Calculated properties

Q: What does GGA-PBE give for ordered Hf0.5Ti0.5N (C2/m)?
A: The ΔHf is -1.73 eV per atom.

Q: What does r2SCAN meta-GGA give for ordered Ba0.5Ca0.5ZrO3 (P4/mmm)?
A: The ΔHf is -3.55 eV per atom.

Q: What does DFT-LDA give for ordered Hf0.25Zr0.25Ti0.5W2 (P3m1) (-2.4% biaxial strain in the (0001) plane)?
A: The D(E) averaged from about 0.4 eV below to about 0.4 eV above EF is 0.626 states/eV per atom.

Q: What does MACE-MPA-0 (machine-learned potential) give for Ga7AlP6Sb2 (Pm)?
A: The frequency of the lowest Γ-point optical mode (negative values denote imaginary frequencies) is 54.92 1/cm.

Task: estimate the GGA-PBE result for CuGaSiO4 (Cc) (-0.5% biaxial strain in the (001) plane).
Answer: volume 11.7 Å³/atom

Task: estimate the GGA-PBE result for CsMnI3 (P63/mmc) (-1.2% biaxial strain in the (0001) plane).
Answer: volume 41.4 Å³/atom
When unstrained CsMnI3 (P63/mmc) is measured, the volume is 40.42 Å³/atom (diffraction).

Task: estimate the TPSS result for ordered AlAs0.5Sb0.5 (R3m).
Answer: theoretical Eg^dir 0.631 eV

Q: What does GGA-PBEsol give for NbMo2N3 (P-6m2)?
A: The volume is 10.1 Å³/atom.

Task: estimate the GGA-PBEsol result for FeB (Pnma).
Answer: D(E) averaged from about 0.2 eV below to about 0.2 eV above EF 0.792 states/eV per atom, near-EF spin polarization -76.73 % and largest on-site spin moment 1.164 Bohr magnetons
Experiment gives it an ordered moment of 1.1 μB (for Fe, 4 K, magnetisation).

Task: estimate the PBE+D3(BJ) result for ε-InSe (-1% biaxial strain in the (0001) plane).
Answer: volume 28.7 Å³/atom

Q: What does GGA-PBE give for PtNi3Al4 (P4/mmm)?
A: The volume is 12.8 Å³/atom.

Task: estimate the GGA-PBEsol result for ordered Sn0.5Ge0.5Se0.5S1.5 (P1) (-1% uniaxial strain along [001]).
Answer: distance from tin to the furthest atom in its first coordination sphere 2.539 Å and average lateral strain 0.412 %